Simulation summary

2H-stannic sulfide, -3% (0001) biaxial strain, out-of-plane dimension fixed | r2SCAN+D3(BJ) | theoretical direct band gap: 2.287 eV [lab value: unstrained SnS2 (P-3m1): smallest direct gap 2.88 eV (optical measurement)]